Computed values

HSE predicts that Bi3GaO6 (Cmc2_1) has a calculated electronic band gap of 3.80 eV.

Experimentally, CuInSnS4 (alloy, Fd-3m) has a band gap of 1.52 eV (UV-vis-NIR spectroscopy). HSE gives CuInSnS4 (Imma) a calculated electronic band gap of 1.32 eV.

DD-r2SCANH predicts that Na3BeAlSi2O8 (P2_12_12) has a calculated electronic band gap of 8.80 eV.

HSE gives K3FeO3 (C2/m) a calculated electronic band gap of 3.67 eV.

r2SCANh gives Ba3Ti2O7 (I4/mmm) a calculated electronic band gap of 3.16 eV.

Experimentally, Y3GaO6 (Cmc21) has a band gap of 5.49 eV (powder, UV-visible absorption). HSE gives Y3GaO6 (Cmc2_1) a calculated electronic band gap of 5.44 eV.

HSE predicts that Gd5C2Cl9 (P2_1/c) has a calculated electronic band gap of 1.31 eV.

HSE predicts that Ca3Ge2O7 (Cmc2_1) has a calculated electronic band gap of 4.53 eV.

When Nd2O3 (P-3m1) is measured, the band gap is 4.6 eV. HSE predicts that Nd2O3 (P-3m1) (remark: 4f levels left out) has a calculated electronic band gap of 5.28 eV.

HSE gives In2GeS (I-42d) a calculated electronic band gap of 0.59 eV.

HSE predicts that ordered Mg0.125Zn0.875O (P3m1) has a calculated electronic band gap of 2.82 eV.

r²SCAN gives Ho2Co3Ga5 (Ibam) (remark: 4f levels left out) a calculated electronic band gap of 0.00 eV.

HSE06+D3 predicts that NaLiTe (Pnma) has a calculated electronic band gap of 3.46 eV.

HSE predicts that Ti3W2O12 (Pbcn) has a calculated electronic band gap of 3.76 eV.

DD-r2SCANH with spin-orbit coupling predicts that ordered Hg0.5Zn0.5Se (I-42d) has a calculated electronic band gap of 0.97 eV.

HSE predicts that NaAg3O2 (Ibam) has a calculated electronic band gap of 1.78 eV.

HSE predicts that TeSe3O (P1) has a calculated electronic band gap of 1.85 eV.

r2SCANh gives HfOS (P2_13) a calculated electronic band gap of 3.97 eV.

DD-RSH-CAM with spin-orbit coupling gives La4O4SeS2 (Amm2) a calculated electronic band gap of 3.62 eV.

HSE predicts that Na4SnO3 (Cc) has a calculated electronic band gap of 2.62 eV.

Measurements on Sn3N4 (Fd-3m) find a band gap of 1.6 eV (γ, spinel, direct, approximate). HSE06 with spin-orbit coupling gives γ-Sn3N4 a calculated electronic band gap of 1.71 eV.

r2SCAN+D4 gives Ge4Se9 (Pca21) a calculated electronic band gap of 1.73 eV.

Measurements on ZnS (F-43m) find a band gap of 3.54 eV (sphalerite, 298 K). HSE predicts that zinc-blende ZnS (F-43m) has a calculated electronic band gap of 3.28 eV.

HSE gives CaSmGa3O7 (Cmm2) (remark: 4f levels left out) a calculated electronic band gap of 4.95 eV.

In experiments on In0.5Ga0.5N (alloy, wurtzite, P63mc), the band gap is 1.75 eV (film, 295 K, optical absorption). r2SCANh predicts that ordered In0.5Ga0.5N (I-42d) has a calculated electronic band gap of 1.43 eV.

As measured, CuTaO3 (R-3c) has a band gap of 2.23 eV (powder, diffuse reflectance). HSE predicts that CuTaO3 (C2/m) has a calculated electronic band gap of 2.98 eV.

HSE predicts that HfTe4 (P21/m) has a calculated electronic band gap of 0.68 eV.

r²SCAN gives Ni7Al (I4/mmm) a calculated electronic band gap of 0.00 eV.

r²SCAN gives G-La2Si2O7 a calculated electronic band gap of 5.54 eV.

DD-RSH-CAM with spin-orbit coupling predicts that Bi3TaO7 (P-1) has a calculated electronic band gap of 4.39 eV.

r²SCAN gives orthorhombic Ti3Sn a calculated electronic band gap of 0.00 eV.

r²SCAN gives La2NF (R-3m) a calculated electronic band gap of 0.00 eV.